With LAK, we obtain for SrMnO3 [Pm-3m] (remark: not the ground state; doubtful: it includes the strain energy of another functional's geometry) an energy relative to the C2221 phase of 43.32 meV atom⁻¹. Calculations on tetragonal CoLa2O4 [I4/mmm, No. 139] with LDA yield a density of states within about 0.2 eV of the Fermi energy of 0.394 states/eV per atom, an electron spin polarization in an energy window around E_F of -70.56 % and a maximum spin magnetic moment on a single atom of 1.326 μ_B. Experiment gives CoLa2O4 (Cmce) an ordered moment of 2.9 μB (for Co). Calculations on trigonal AlGaInN3 [P3m1, No. 156] with PET-MAD-S 1.6 (machine-learned potential) yield a volume of 12.4 Å³ per atom. Calculations on trigonal PdPtFe [P3m1, No. 156] with EAM (force field) (remark: not the ground state) yield a modulus of rigidity (Hill average) of 62.76 GPa, a VRH-averaged elastic modulus E of 171.4 GPa, a C11 of 333.3 GPa, a C12 of 180.7 GPa, a C13 of 142.3 GPa and a C33 of 315.9 GPa. Calculations on ScGa2AlO6 [R3] (-3% biaxial strain in the (0001) plane) with HSEsol yield a calculated direct band gap of 5.810 eV. Calculations on MgSiTa2O8 [P2] with GGA-PBEsol yield a ΔE_f of -2.85 eV atom⁻¹. Calculations on orthorhombic In2CuAg [Pmm2, No. 25] with r²SCAN yield a maximum distance from In to its first-shell neighbors of 3.406 Å. With SevenNet-0 (machine-learned potential), we obtain for orthorhombic IrTiSi [Pnma, No. 62] (+3.6% [010] uniaxial strain, lateral dimensions fixed) an E(ε) − E(0) of 12.32 meV atom⁻¹ and a uniaxial stress (tension positive) of 7.254 GPa. Calculations on K2NiF4-type ZrSr2O4 (under biaxial strain of +1.6% in the (001) plane) with r²SCAN yield a volume of 15.9 Å³ per atom. With GGA-PBE, we obtain for tetragonal ZrSe2 [P42/nmc, No. 137] a volume of 24.2 Å³ per atom. Calculations on Ga2AlSb3 [Imm2] with GGA-PBEsol yield a volume of 29.2 Å³ per atom. Calculations on cubic AgYCs2F6 [Fm-3m, No. 225] (under biaxial strain of +1.5% in the (110) plane) with WC yield an electron effective mass m* of 0.50 m_0. With LAK, we obtain for tetragonal In2O2Te [I4/mmm, No. 139] a ΔE_f of -1.15 eV atom⁻¹. Calculations on Li3NbS4 [P-43m] (+0.75% biaxial strain in the (001) plane) with GGA-PBEsol yield a calculated bandgap of 2.80 eV. Calculations on beta-InSe [P63/mmc] (at 2 GPa) with PBE+D4 yield a C33 of 70.90 GPa and a C44 of 12.96 GPa. Calculations on InAlPSb [R3m] (on the lattice of InAlAsSb) with r²SCAN+rVV10 yield a density of states within about 0.2 eV of the Fermi energy of 0.445 states/eV per atom. With HSE, we obtain for 2H-SnS2 [P-3m1, No. 164] (uniaxial strain ∥ [1-100]: +2%) a calculated direct band gap of 2.235 eV. In experiments on unstrained SnS2 (CdI2 type (C6), P-3m1), the smallest direct gap is 2.88 eV (direct transition, optical absorption). With r²SCAN, we obtain for orthorhombic Hf2LaNaS6 [Amm2, No. 38] a hole effective mass (harmonic mean over directions) of 0.739 m_0. With PET-OMat-S (machine-learned potential), we obtain for Cd3SSe2 [I4/mmm] a volume of 22.8 Å³ per atom. Calculations on tetragonal TiSrN2 [P4/nmm, No. 129] (external pressure of 20 GPa) with GGA-PBEsol yield a hole effective mass (harmonic mean over directions) of 0.254 m_0. With BLYP, we obtain for BaZrO3 [Pm-3m] (on the lattice of BaTiO3) a calculated bandgap of 3.46 eV. Experiment gives unstrained BaZrO3 (Pm-3m) a band gap of 5.1 eV (powder, UV-vis diffuse reflectance). With PBE+D3, we obtain for triclinic AuLi2KO2 [P1, No. 1] (remark: doubtful: it includes the strain energy of another functional's geometry) a ΔE_f of -1.20 eV atom⁻¹. Calculations on trigonal ReWS2Se2 [P3m1, No. 156] with GGA-PBE yield a density of states within about 0.4 eV of the Fermi energy of 0.404 states/eV per atom. Calculations on hexagonal SiGe [P-6m2, No. 187] with HSE yield a calculated direct band gap of 1.074 eV. With GGA-PBEsol, we obtain for monoclinic MnSe2O6 [P21/c, No. 14] (uniaxial strain ∥ [001]: +3%) a net magnetic moment μ of 0.33 μB/atom. Calculations on tetragonal SnFe2Mn [P4/mmm, No. 123] with GGA-PBEsol yield a volume of 12.8 Å³ per atom. Calculations on cattierite (CoS2) (external pressure of 4.5 GPa) with MACE-MPA-0 (machine-learned potential) yield a volume of 13.2 Å³ per atom. Experiment gives CoS2 (Pa-3) at ambient pressure a volume of 14.16 Å³/atom (295 K, diffraction). With GGA-PBE, we obtain for tetragonal IrLaRbO4 [I4mm, No. 107] an a of 3.982 Å, a cell length c of 12.83 Å, a mass per unit volume of 7.846 g cm⁻³, an average nearest-neighbour interatomic distance of 2.154 Å, a min. Rb–1NN distance of 2.578 Å and a maximum distance from Rb to its first-shell neighbors of 2.891 Å. With GGA-PBE, we obtain for In2MnFeO6 [P-6m2] (+1.12% shear strain between [0001] and [1-100]) an average nearest-neighbour interatomic distance of 2.017 Å, a min. O–1NN distance of 1.921 Å and a maximum distance from O to its first-shell neighbors of 2.208 Å. With r²SCAN+D3(BJ), we obtain for monoclinic WTaSSe3 [Pm, No. 6] (uniaxial strain ∥ [100]: -1.5%) a maximum distance from W to its first-shell neighbors of 2.546 Å and a strain averaged over the two transverse directions of 0.300 %. With GGA-PBE, we obtain for monoclinic MnMgOS [Cm, No. 8] (uniaxial strain ∥ [100]: +3.6%) a maximum spin magnetic moment on a single atom of 4.123 μ_B, an E(ε) − E(0) of 4.960 meV atom⁻¹ and a uniaxial stress (tension positive) of 3.148 GPa. Calculations on orthorhombic CrSBr [Pmmn, No. 59] (ferromagnetic order) with r²SCAN yield a calculated bandgap of 0.63 eV. Experimentally, CrSBr (Pmmn) has an optical gap of 1.34 eV (295 K, exciton resonance from polarised reflectance).